DFT results

According to r2SCAN+U, NaV$_{2}$F$_{5}$ in Imm2 has a theoretical band gap of 2.05 eV.
At the r2SCAN level, La$_{2}$MgSb$_{4}$ in P4/nmm shows a volume of 29.6 Å³/atom.
According to r2SCAN, Er$_{2}$NiBi$_{2}$ in R3m has an E$_{form}$ of -0.85 eV atom⁻¹.
As measured, CsCrI3 (Pbcn) has an ordered moment of 3.16 μB (β, for Cr, 1.2 K, neutron diffraction). According to PBE, beta-CsCrI3 in Pbcn has a site magnetic moment (max.) of 3.59 Bohr magnetons, a spontaneous magnetization of 0.00 T and a ferromagnetic stabilization energy relative to the lowest competing magnetic order of -17 meV per magnetic atom.
When NaNbCl6 (P21/c) is measured, the volume is 26.04 Å³/atom (diffraction). At the r2SCAN+rVV10 level, NaNbCl6 in P21 shows a volume of 25.3 Å³/atom.
At the r2SCAN+rVV10 level, CsYCuSe$_{3}$ in Cmcm (remark: the magnetic order is undecided) shows a magnetic moment per atom of 0.00 μB per atom.
According to r2SCAN, WIrPt2 in Pmmn has a shear elastic modulus of 106 GPa and a Young's modulus of elasticity of 288 GPa.
According to r2SCAN+rVV10, KCuBr$_{2}$Cl in I4/mcm has a volume of 25.2 Å³/atom.
According to r2SCAN+U, LiAgCrF$_{6}$ in C2/c (remark: the magnetic order is undecided) has a magnetic moment per atom of 0.22 μB per atom.
At the r2SCAN level, WIrAl$_{2}$ in P4/nmm shows a magnetic moment per atom of 0.00 μB per atom.
Experimentally, Ta2Ge (phase not stated) has a band gap of 0 eV (a metal, no gap). At the PBE level, Ta2Ge in Pnma shows a theoretical band gap of 0.00 eV.
At the PBE level, Co$_{4}$ZnAl$_{3}$ in Im$\bar{3}$m (compare: mixture) shows an equilibrium volume V$_{0}$ (GGA-PBE) of 11.65 Å³/atom and a ΔE$_{f}$ (PBE) of -0.443 eV atom⁻¹.
As measured, ZrSiS (P4/nmm) has a bulk modulus of 141 GPa (tetragonal PbFCl-type, high-pressure synchrotron XRD). At the PBE level, zirconium silicon sulfide in P4/nmm shows a bulk modulus B of 126 GPa.
At the PBE level, Rb$_{2}$TiTe$_{3}$ in Cmcm shows an E$_{form}$ of -0.92 eV atom⁻¹.
According to r2SCAN, vanadium tetraphosphide in C2/c has a site magnetic moment (max.) of 1.62 Bohr magnetons, a spontaneous magnetization of 0.00 T and a ferromagnetic stabilization energy relative to the lowest competing magnetic order of -145 meV per magnetic atom.
At the r2SCAN level, Mo$_{2}$Mn$_{4}$GaAl in R$\bar{3}$m shows a magnetic moment per atom of 1.35 μB per atom.
According to r2SCAN, BaPb$_{2}$BrF$_{5}$ in P4/nmm has a crystallographic density D$_{x}$ of 6.99 g cm⁻³, an energy relative to competing phases of -27 meV atom⁻¹ and an E$_{coh}$ of 4.39 eV atom⁻¹.
According to PBEsol+DMFT at 600 K, Mn(HCO3)2 in P21/c has a magnetic-ion character at the poorer band edge in DMFT, set to 0 if gapless or if a wide band determines the gap of 5 % and an average long-lived magnetic moment of the Mn atoms from DMFT of 4.9 Bohr magnetons.
At the r2SCAN level, NaAuCO$_{3}$ in C2/c shows a theoretical min. direct gap of 1.72 eV.
According to r2SCAN linear response, Mn3Rh4Bi in R-3m (transition: Curie) has a paramagnetic Curie temperature θ$_{p}$ from linear-response theory of 678 K and a spin-wave bandwidth (linear response) of 92 meV.
According to r2SCAN, CeRhSi in Pnma has a volume of 18.5 Å³/atom.
According to r2SCAN, Mn$_{2}$BeB$_{5}$ in Cm has an E$_{form}$ of -0.11 eV atom⁻¹.
At the r2SCAN+rVV10 level, Ba7O4I6 in C2/m shows a proportion of oxygen p states at the valence band edge of 82 %.
At the r2SCAN level, CdFeF$_{5}$ in Immm shows a site magnetic moment (max.) of 3.98 Bohr magnetons, a spontaneous magnetization of 0.00 T and a ferromagnetic stabilization energy relative to the lowest competing magnetic order of -84 meV per magnetic atom.
According to r2SCAN+rVV10, NiNbN$_{2}$ in C2/m has a crystallographic density D$_{x}$ of 6.16 g cm⁻³, an E$_{coh}$ of 5.89 eV atom⁻¹ and an electronic density of states at the Fermi level N(E$_{F}$) of 0.074 per eV per atom.
At the r2SCAN level, barium rhodate in Imma (spin polarization neglected) shows an E$_{form}$ of -1.75 eV atom⁻¹.
At the HSE06 level, rock-salt lead polonide shows a theoretical band gap of 0.65 eV.
According to r2SCAN+rVV10, CuAcO2 in R-3m, No. 166 has a shear elastic modulus of 23 GPa and a Young's modulus of elasticity of 64 GPa.
At the r2SCAN+rVV10 level, RbAu$_{4}$In$_{4}$ in I4/m shows an E$_{form}$ of -0.21 eV atom⁻¹.
When LiB3O5 (Pna21) is measured, the density is 2.47 g/cm³ (298 K). According to r2SCAN+rVV10, LBO (LiB3O5) in Pna21 has a crystallographic density D$_{x}$ of 2.51 g cm⁻³, an energy relative to competing phases of -5 meV atom⁻¹ and an E$_{coh}$ of 6.48 eV atom⁻¹.
According to PBE, Be3VN3 in P-6m2 has a magnetic moment per atom of 0.00 μB per atom.
According to r2SCAN, CsAuSb in Cmce has a crystallographic density D$_{x}$ of 6.38 g cm⁻³, an energy relative to competing phases of -34 meV atom⁻¹ and an E$_{coh}$ of 2.78 eV atom⁻¹.